We ran DFT (PBEsol) on orthorhombic HfZr2TiO8 (space group Cmm2) (-3% biaxial strain parallel to (001)) (remark: doubtful) and found that its mean electron effective mass is 1.37 m_e.
We ran DFT (PBEsol) on trigonal Cd2STe (space group P3m1) (P3m1-type order, 38% pairs of dissimilar atoms) and found that its energy relative to the P3m1 order with 25% unlike pairs is 2.181 meV/atom.
When cubic SnSe2 (space group Fd-3m) is calculated with DFT-LDA (remark: without LO-TO splitting), the highest zone-center phonon frequency is 233 cm-1.
We ran optB88-vdW on monoclinic RuPtIr2Si8 (space group P2/m) (at 2.5 gigapascals) and found that its density of states within about 0.4 eV of the Fermi level is 0.364 states/eV per atom.
When LiPS2 (space group P-3m1) is calculated with MACE-MPA-0 (machine-learned potential), the formation energy is -0.38 eV/atom.
We ran DFT (PBE) on rhombohedral Ga3AlO6 (space group R3) (under biaxial strain of +3% in the (0001) plane, other dimensions fixed) and found that its mean electron effective mass is 0.22 m_e.
We ran PW91 on Cs4BiTaCl12 (space group R-3m) (+0.5% biaxial strain in the (0001) plane) and found that its hole mass (harmonic mean over directions) is 3.464 m_e.
When trigonal ScInN2 (space group P3m1) is calculated with AM05, the mean electron effective mass is 0.20 m_e.
We ran DFT (PBE) on orthorhombic InGaPAs (space group Pmm2) (+0.75% biaxial strain parallel to (001)) (remark: doubtful: the gap is so narrow that the bands may be crossed or inverted) and found that its calculated band gap is 0.06 eV.
We ran DFT (PBEsol) on orthorhombic Al5P2As2Sb (space group Imm2) and found that its formation energy is -0.40 eV/atom.
When orthorhombic Ta2O5 (space group Pmmn) is calculated with MACE-MPA-0+D3(BJ) (machine-learned potential), the volume is 14.1 Å³/atom. In the lab, Ta2O5 (Pmmm) shows a volume of 12.73 Å³/atom (diffraction).
We ran PET-MAD-S 1.6 (machine-learned potential) on In3GaP2As2 (space group P-4m2) (+3% shear strain between [100] and [001]) and found that its energy relative to the unstrained cell is 3.020 meV/atom and its shear stress is 1.258 GPa.
When monoclinic Cd4S2SeTe (space group Cm) (-3% biaxial strain parallel to (001)) is calculated with Stillinger-Weber (force field), the energy relative to the unstrained cell is 16.81 meV/atom and the mean in-plane stress, positive in tension is -3.378 GPa.
We ran revTPSS on MnSiCO (space group Cm) (-1.5% biaxial strain in the (001) plane) and found that its net magnetic moment is 0.00 μB/atom.
We ran PET-OMat-S+D3(BJ) (machine-learned potential) on tetragonal Cd2MgTe3 (space group I-4m2) and found that its elastic constant C44 is 16.13 GPa, its Poisson's ratio (Hill average) is 0.369, its longitudinal speed of sound in a polycrystal is 3.204 km/s, its transverse speed of sound in a polycrystal is 1.460 km/s and its elastic Debye temperature is 151.1 K.
When cubic HfNb (space group Pm-3m) is calculated with PET-OMat-S (machine-learned potential), the formation energy is 0.13 eV/atom.
We ran SCAN on tetragonal In5AlP6 (space group P-4m2) (at 1.5 gigapascals) and found that its volume is 24.1 Å³/atom.
When Cr2AlB2 MAB phase is calculated with r2SCAN meta-GGA, the density of states within about 0.2 eV of the Fermi level is 0.514 states/eV per atom.
We ran r2SCAN meta-GGA on hexagonal AgMn2TlO4 (space group P63/mmc) and found that its net magnetic moment is 0.96 μB/atom.
When rhombohedral Nb2Ta3Ru3 (space group R-3m) (at 3 gigapascals) is calculated with PW91, the density of states within about 0.2 eV of the Fermi level is 0.974 states/eV per atom.
We ran PBE+U on Ba3LuCrO6 (space group R-3c) and found that its largest spin moment on one atom is 2.920 μB.
When rhombohedral MoCl (space group R-3m) is calculated with r2SCAN+rVV10, the volume is 17.3 Å³/atom.
When CuRuCoNi (space group F-43m) is calculated with r2SCAN meta-GGA (remark: doubtful: it includes the strain energy of another functional's geometry), the formation energy is 0.17 eV/atom.
We ran r2SCAN meta-GGA on orthorhombic FeCoPtNi (space group Pmmm) and found that its net magnetic moment is 1.48 μB/atom. In experiments on Fe0.25Co0.25Ni0.25Pt0.25 (alloy, Fm-3m), the saturation moment per atom is 1.464 μB (magnetization isotherm at 50 K).
When a two-dimensional (2D) nanosheet of CoBrCl (under an in-plane biaxial strain of +1%) is calculated with DFT (PBEsol), the mean distance to the nearest neighbour is 2.441 Å, the height between the outermost atoms is 2.956 Å, the shortest distance from Cl to its first shell of neighbours is 2.390 Å and the longest distance from Cl to its first shell of neighbours is 2.410 Å.
When rock-salt AgCl (space group Fm-3m) is calculated with DFT-LDA, the volume is 19.4 Å³/atom. In experiments on it, the volume is 21.33 Å³/atom (diffraction).
We ran DFT (PBEsol) on trigonal SrZn2N2 (space group P-3m1) and found that its volume is 13.3 Å³/atom.
We ran DFT-LDA on tetragonal HgBr2 (space group P42/nmc) (-1% biaxial strain parallel to (001)) and found that its calculated band gap is 1.09 eV. Measurements on unstrained HgBr2 (Cmc21) find a band gap of 3.6 eV (diffuse reflectance).
When hexagonal TiV (space group P-6m2) is calculated with MS2, the formation energy is 0.22 eV/atom.
When tetragonal ZrNbO4 (space group P4/mmm) (+1.6% [001] uniaxial strain) is calculated with DFT-LDA, the density of states within about 0.2 eV of the Fermi level is 0.755 states/eV per atom, the energy relative to the unstrained cell is 3.647 meV/atom and the uniaxial stress, positive in tension is 7.091 GPa.
We ran DFT (PBEsol) on tetragonal CaLiBi (space group P4/nmm) and found that its density is 5.497 g/cm³, its mean distance to the nearest neighbour is 2.997 Å, its lattice constant a is 4.562 Å, its lattice constant c is 7.430 Å and its mean distance from the Ca site to its 9 nearest neighbours is 3.309 Å.
When Co3NiSi4 (space group R3) (-2% biaxial strain in the (11-20) plane) is calculated with GFN1-xTB (tight binding), the volume is 11.5 Å³/atom.